DFT results

With HSE06 hybrid DFT, we obtain for carlfriesite (CaTe3O8) a theoretical E_gap of 3.64 eV. Calculations on CdCN2 in R-3m with the study of doping limits (r2SCAN, against HSE06's band edges) yield an n-type pinning energy below the CBM of 1.03 eV and a p-type doping limit relative to the valence band maximum of 0.54 eV. With r2SCAN meta-GGA, we obtain for Ba4ZrN4 in P-1 a magnetization M of 0.00 Bohr magnetons per atom. Calculations on the (001) surface of LiTaPd6 in P4/mmm with the study of adsorption in the RPA (on RPBE's orbitals and structures) yield an energy of on-top CO relative to the most favourable alternative site in the random-phase approximation of 0.10 eV and a RPA energy of H at the top site relative to its most stable non-top site of 0.39 eV. Calculations on diamond cubic Si in Fd-3m with HSE06 hybrid DFT yield a volume of 20.1 Å3/atom. As measured, Si (Fd-3m) has a volume of 20.02 Å³/atom (298 K, diffraction). Calculations on CdInAsS in Pmn21 with the study of doping limits (r2SCAN, against HSE06's band edges) yield an n-type pinning energy below the CBM of -0.767 eV. With r2SCAN meta-GGA, we obtain for alpha-GaPO4 in P3121 a volume of 12.8 Å3/atom. Experiment gives it a volume of 12.74 Å³/atom (293 K, diffraction). With r2SCAN meta-GGA, we obtain for PdGe in P4/nmm a shear modulus G of 46 GPa and a Young's modulus of 125 GPa.